First-principles data

| Compound | Symmetry | Case | Theory | Calculated lowest direct bandgap [eV] | measured |
|---|---|---|---|---|---|
| Ca1 O6 Sc2 Zr1 | P2₁/c | - | hybrid DFT (HSE06) | 4.910 | - |
| InAl5P2As4 | Pmm2 | - | GW (G₀W₀@PBE) | 1.961 | - |
| S1 Sn1 | - | sheet, constrained to the SnSe lattice | HSE06@PBE | 1.911 | - |
| cubic Rb₂SiF₆ | - | - | hybrid DFT (HSE06) | 9.135 | - |
| O3 Sr1 Zr1 | P4mm | - | HSE06@PBE | 5.616 | - |
| Ga2AlN3 | P3m1 | +6.75% shear strain between [1-100] and [0001] | GW (G₀W₀@PBE) | 3.157 | Ga2AlN3 (alloy, P63mc): band gap = 4.09 eV (film, photoluminescence peak) |
| ScAlN2 | P3m1 | +1.5% biaxial strain in the (0001) plane | DFT (PBEsol) | 3.049 | - |
| Mo1 S2 Se2 W1 | P3m1 | - | DFT-LDA | 1.183 | Mo1 S2 Se2 W1 (alloy, P63/mmc): optical gap = 1.74 eV (nanostructure, UV-Vis absorbance) |
| WSSe | - | sheet, +3.2% biaxial strain in its plane | LAK | 1.423 | - |
| pyrochlore Cd₂Ta₂O₇ | - | - | HSE06@PBE | 4.108 | - |
| O5 Sb1 Ta1 | I4mm | - | DFT (PBEsol) | 2.030 | - |
| Bi2 In1 Sb1 Te6 | - | sheet, both in-plane lattice constants changed by +2% | optB88-vdW | 0.877 | - |
| Ca3 Ge1 S1 | Imma | uniaxial strain ε = -1.5% along [010] | HSE06@PBE | 1.175 | - |
| O1 S1 Zr1 | P2₁3 | uniaxial strain ε = +1.5% along [111] | DFT (PBE) | 3.070 | - |
| Mg2 O3 Zn1 | P3̄m1 | under biaxial strain of +0.75% in the (0001) plane | HSE06@PBE | 5.023 | - |
| 2H-SiC | - | under biaxial strain of -1.5% in the (101̄0) plane | PBEsol+D3(BJ) | 3.794 | unstrained SiC (3C, F-43m): smallest direct gap = 5.8 eV (X5v-X1c critical point transition, assigned with band calculation, reflectivity) |
| As1 Sb1 Se3 | - | sheet | MS2 | 1.015 | - |
| Ag1 Cl6 Cs2 Sc1 | Fm3̄m | - | PBE0 | 5.666 | - |
| rock-salt CsF | - | at p = 4 GPa | HSE06@PBE | 7.479 | - |
| Mg1 O2 Zn1 | P3m1 | +3% (0001) biaxial strain, out-of-plane dimension fixed | HSE06@PBE | 3.388 | Mg1 O2 Zn1 (alloy, P63mc): band gap = 4.5 eV (film) |
| Hg1 Mg1 Se1 Te1 | R3m | - | hybrid DFT (HSE06) | 1.034 | - |
| As2 Ga3 P1 | Pmm2 | under biaxial strain of +2% in the (100) plane | HSE06@PBE | 1.318 | - |
| Ge3 P4 | P31c | - | DFT (r2SCAN) | 0.692 | - |
| Ge1 Hf1 O8 Sn2 | Pmm2 | - | rVV10 | 0.520 | - |